Task: estimate the r²SCAN-L result for BeZnGe2As4 [I-4] (remark: doubtful: it includes the strain energy of another functional's geometry).
Answer: enthalpy of formation -0.20 eV/atom

Task: estimate the optB88-vdW result for Fe3Ge [Fm-3m] (+2.4% uniaxial strain along [111], other dimensions held).
Answer: mean density of states in a window of roughly ±0.2 eV centred on E_F 0.842 states/eV per atom, mean Fermi velocity ⟨v_F⟩ 2.699 10⁵ m/s, spin polarisation near the Fermi level -21.93 %, largest atomic spin magnetic moment 2.535 Bohr magnetons, ΔE vs. the undeformed cell 6.834 meV/atom and uniaxial stress σ (positive in tension) 7.420 GPa
In the lab, unstrained Fe3Ge (Pm-3m) shows an ordered moment of 2.2 μB (for Fe, magnetization and Mossbauer spectroscopy).